Cl₆GdNa₃ (R3̄) | PBE+U | enthalpy of formation -2.39 eV/atom
SnSi4Ge5 (R3m) | PBE | mean atomic volume 23.5 Å³/atom
N₃Sc₂Y (P3̄m1), +0.8% strain applied along the [11̄00] axis | PBE | E(ε) − E(0) 0.747 meV/atom | axial stress under uniaxial loading (tensile positive) 2.552 GPa
Mn₂SSe (R3̄m), (112̄0) plane strained biaxially by +3.6%, remaining dimensions unchanged | PBEsol (remark: not the ground state) | magnetic moment per atom 2.19 μB/atom
stannic oxide (P4₂/nmc) | PBEsol (remark: doubtful: the cell is unstable against strain in DFT) | second-order elastic constant C11 274.1 GPa | second-order elastic constant C12 249.6 GPa | second-order elastic constant C13 75.95 GPa | second-order elastic constant C33 211.4 GPa | second-order elastic constant C44 -16.21 GPa
ScNb2VB4 (P1), P1 order with 59% unlike pairs | r2SCAN+rVV10 | DOS within ~0.4 eV of EF 0.390 states/eV per atom | total energy with respect to the Amm2-ordered phase -17.35 meV/atom
Al₂GaN₄Y (P4̄2m), with the lattice vectors of ScGaAl₂N₄ | PBEsol | softest optical mode frequency at q = 0 (negative if unstable) 166.6 cm^-1 | ε∞ (isotropic average) 5.936
CuGaSSe (Pmm2), (001) in-plane biaxial strain of +2% | LDA | calculated VBM–CBM gap 0.00 eV [measured: unstrained CuGaSSe (I-42d): optical gap = 1.92 eV (temperature not clearly stated, probably 77 K, absorption)]
AlOs₃SiY (P6₃/mmc) | PW91 (remark: doubtful: it includes the strain energy of another functional's geometry) | enthalpy of formation -0.33 eV/atom
CoCu3Al8 (C2), +1% biaxial strain in the (001) plane | PBEsol | DOS within ~0.4 eV of EF 0.399 states/eV per atom | E(ε) − E(0) 1.253 meV/atom | mean biaxial stress (tension positive) 1.415 GPa
AlCHfNb (P6̄m2), P6̄m2 configuration, 33% heteroatomic pairs | PBE | mean atomic volume 15.6 Å³/atom
C₂InV (P3m1), P3m1 configuration, 20% heteroatomic pairs | PBE (remark: doubtful: a label or description may not fit the structure that was computed) | DOS within ~0.4 eV of EF 0.388 states/eV per atom
wurtzite cadmium sulphide | HSE06 | calculated VBM–CBM gap 1.96 eV [measured: band gap = 2.45 eV (wurtzite)]
Zr2Rh (I4/mcm) | BLYP | enthalpy of formation -0.62 eV/atom
CuFInN (P3m1) | PBEsol | enthalpy of formation -0.46 eV/atom
SiZnZr (P6̄2m) | r2SCAN | DOS within ~0.2 eV of EF 0.274 states/eV per atom
zinc-blende ZnS (F-43m), +0.8% uniaxial strain along [111] | PBE | calculated VBM–CBM gap 2.19 eV [measured: unstrained ZnS (zincblende, F-43m): band gap = 3.7 eV (300 K)]
cubic cesium tin triiodide, (111) plane strained biaxially by -2.4%, remaining dimensions unchanged | PBE | calculated VBM–CBM gap 0.28 eV
Ta3N5 (Cmcm), -2.4% biaxial strain in the (001) plane | PBE | mean atomic volume 12.7 Å³/atom [measured: unstrained Ta3N5 (Cmcm): volume = 12.82 Å³/atom (diffraction)]
MoNb₂O₆ (P4₂/mnm) | PET-OMat-S (machine-learned potential) (remark: doubtful: it relaxed to a cell whose proportions differ from the given one's by over 8%) | mean atomic volume 12.5 Å³/atom
trigonal Se (P3221), +2.4% biaxial strain in the (0001) plane | r2SCAN+D3(BJ) | harmonic average of the effective mass of holes over crystal directions 0.412 m₀ | E(ε) − E(0) 0.558 meV/atom | mean biaxial stress (tension positive) 0.461 GPa [measured: unstrained Se (trigonal, P3121): hole mass = 1.4 m_e (density-of-states)]
CsRbHfI6 (F-43m) | HSE03 | calculated VBM–CBM gap 2.74 eV
As₄CsLaNi₄ (C2/m) | PBEsol | unit-cell edge length a 12.83 Å | lattice parameter b 3.930 Å | c lattice constant 7.904 Å | theoretical density 7.069 g/cm³ | mean NN distance 2.499 Å | conventional-cell β 108.1 degrees
Se₃Te₅V₄ (P3m1) | rev-vdW-DF2 | DOS within ~0.4 eV of EF 0.586 states/eV per atom | spin polarization ratio near the Fermi energy -16.47 % | largest on-site spin moment 0.873 μB